{"compound": "Mg2 Ni1 Sc2", "space_group": "No. 139", "system": "biaxial ε_∥ = -2%, (001) plane", "method": "HSE06", "calculated band gap E_g [eV]": 0.00}
{"compound": "Al1 Ca1 In1", "space_group": "No. 189", "method": "rSCAN", "calculated band gap E_g [eV]": 0.00}
{"compound": "Cd4 S1 Se2 Te1", "space_group": "No. 82", "method": "TPSSh", "calculated band gap E_g [eV]": 1.44}
{"compound": "chalcopyrite silver thiogallate", "system": "uniaxially strained by -1.2% along [110]", "method": "r2SCAN", "calculated band gap E_g [eV]": 1.57, "experiment": "unstrained AgGaS2 (I-42d): band gap = 2.65 eV"}
{"compound": "rhombohedral BiAlO3", "method": "LDA", "calculated band gap E_g [eV]": 2.78}
{"compound": "N3 P1 Zn2", "space_group": "No. 36", "system": "biaxially strained by +2% in the (010) plane, cell otherwise fixed", "method": "PBEsol+D3(BJ)+U", "calculated band gap E_g [eV]": 2.76, "experiment": "unstrained N3 P1 Zn2 (Cmc21): band gap = 3.8 eV (powder, 295 K, diffuse reflectance)"}
{"compound": "F6 Ir1 Na1", "space_group": "No. 148", "system": "uniaxial strain ∥ [1-100]: +3%, transverse dimensions constant", "method": "r2SCAN", "remark": "doubtful: the cells may be in different spin or electronic states, so their differences needn't come from the stated change", "calculated band gap E_g [eV]": 0.36}
{"compound": "Al3 As4 B3 Sb2", "space_group": "No. 156", "system": "biaxial ε_∥ = -0.75%, (0001) plane", "method": "HSE06", "calculated band gap E_g [eV]": 0.00}
{"compound": "Hf3 Pt2", "space_group": "No. 12", "method": "PBEsol", "calculated band gap E_g [eV]": 0.00}
{"compound": "YGa3O6", "space_group": "R3", "method": "PBEsol", "calculated band gap E_g [eV]": 2.87}
{"compound": "kesterite Cu2ZnGeTe4", "system": "biaxially strained by +1% in the (110) plane, cell otherwise fixed", "method": "PBEsol+U", "calculated band gap E_g [eV]": 0.00}
{"compound": "Mg2 Na1 P2 Rb1", "space_group": "No. 99", "system": "cell parameters taken from KNaMg2P2", "method": "LDA", "calculated band gap E_g [eV]": 1.38}